DFT results

According to DFT (PBEsol), rutile VO₂ [P4₂/mnm, No. 136] (under uniaxial strain of +1.2% in the [001] direction) has a cell volume per atom of 9.7 Å^3/atom. When unstrained VO2 (P42/mnm) is measured, the volume is 9.77 Å³/atom (diffraction).
According to MACE-MPA-0+D3(BJ) (machine-learned potential), As4S3Se3 [Cm] (-0.75% biaxial strain in the (100) plane) has a cell volume per atom of 23.0 Å^3/atom.
According to rigid-ion Morse (force field), cubic TiCaO₃ [Pm3̄m, No. 221] (constrained to the SrTiO₃ lattice) has a polycrystalline shear modulus in the Voigt-Reuss-Hill approximation of 87.40 GPa, an E_VRH of 215.3 GPa, an elastic modulus C11 of 215.8 GPa, an elastic modulus C12 of 92.68 GPa and an elastic modulus C44 of 110.6 GPa. Experiment gives TiCaO3 (perovskite, Pnma) a shear modulus of 104 GPa (isotropic aggregate).
According to SCAN, monoclinic AlGa₂SbAs₂ [Cm, No. 8] has a hole effective mass (harmonic mean over directions) of 0.119 mₑ.